Calculated properties

In<sub>9</sub>Co<sub>2</sub>K (space group P6/mmm, No. 191), at 0.5 GPa | vdW-DF | average volume per atom: 25.8 Å³/atom; vs experiment: In9Co2K (P6/mmm) at ambient pressure: volume = 23.63 Å³/atom (293 K, diffraction)
Zn<sub>3</sub>CS (space group P3m1, No. 156) | MACE-MPA-0 (machine-learned potential) | formation energy per atom: 0.28 eV per atom
rhombohedral AlBiO<sub>3</sub> (space group R3c, No. 161), +1.2% uniaxial strain along [0001] | PBEsol (remark: doubtful) | first-shell O bond distance (max.): 1.981 Å
WSnO<sub>5</sub> (space group Cm, No. 8), at 10 GPa | PET-OMat-S (machine-learned potential) (remark: doubtful: the cell isn't fully relaxed) | average volume per atom: 12.4 Å³/atom
GeWO<sub>5</sub> (space group Pm, No. 6) | r²SCAN | mean distance between the germanium site and the 6 closest atoms: 1.919 Å
Hf<sub>2</sub>Sc<sub>3</sub>N<sub>3</sub>O<sub>4</sub> (space group Immm, No. 71) | LDA (remark: doubtful: it includes the strain energy of another functional's geometry) | formation energy per atom: -2.74 eV per atom
Ni<sub>7</sub>Co<sub>2</sub>Mn<sub>3</sub> (space group P2/m, No. 10), +0.8% biaxial strain in the (001) plane | MACE-MPA-0 (machine-learned potential) | average volume per atom: 11.6 Å³/atom
ordered ZrSi<sub>1.5</sub>Ge<sub>0.5</sub>C<sub>2</sub> (space group R3m, No. 160) | rev-vdW-DF2 | average volume per atom: 13.8 Å³/atom
InSc<sub>2</sub>Y<sub>3</sub>N<sub>6</sub> (space group P3m1, No. 156), +1% biaxial strain in the (0001) plane, other dimensions held | PBE | electron effective mass m*: 0.33 m_e
fcc copper, at 5 GPa | LDA | average volume per atom: 10.8 Å³/atom; vs experiment: Cu (Fm-3m) at ambient pressure: volume = 11.50 Å³/atom (diffraction)
ordered Sn<sub>0.3</sub>Si<sub>0.7</sub> (space group R3m, No. 160) | PET-OMAD-S (machine-learned potential) | average volume per atom: 24.0 Å³/atom
AlAgCs<sub>2</sub>H<sub>6</sub> (space group Fm-3m, No. 225) | PBEsol | ρ: 4.824 g/cm3 | mean nearest-neighbour distance: 2.102 Å | unit-cell parameter a: 8.243 Å | mean distance between the silver site and the 6 closest atoms: 2.280 Å
ordered InSe<sub>0.5</sub>S<sub>0.5</sub>, sheet | PBEsol (remark: doubtful) | valence band maximum below the vacuum level: 6.28 eV
RhCo3Si4 (space group R3), +1.6% biaxial strain in the (0001) plane | MACE-MPA-0 (machine-learned potential) | average volume per atom: 11.7 Å³/atom
PbTiBa<sub>2</sub>O<sub>6</sub> (space group Fm-3m, No. 225), -1.2% biaxial strain in the (001) plane | PBEsol | calculated min. direct gap: 1.716 eV
rock-salt SnS (space group Fm-3m) | PET-OMAD-S (machine-learned potential) | polycrystalline P-wave velocity: 4.245 km s⁻¹ | transverse elastic wave velocity in the polycrystal: 2.178 km s⁻¹ | θ<sub>D</sub> from the mean sound velocity: 253.1 K; vs experiment: SnS (Pnma): longitudinal speed of sound = 3715 m/s (ultrasonic pulse echo), transverse speed of sound = 1701 m/s (ultrasonic pulse echo), Debye temperature = 190 K (effective lattice temperature seen by Sn, high-temperature region, 119Sn Mössbauer recoil-free fraction)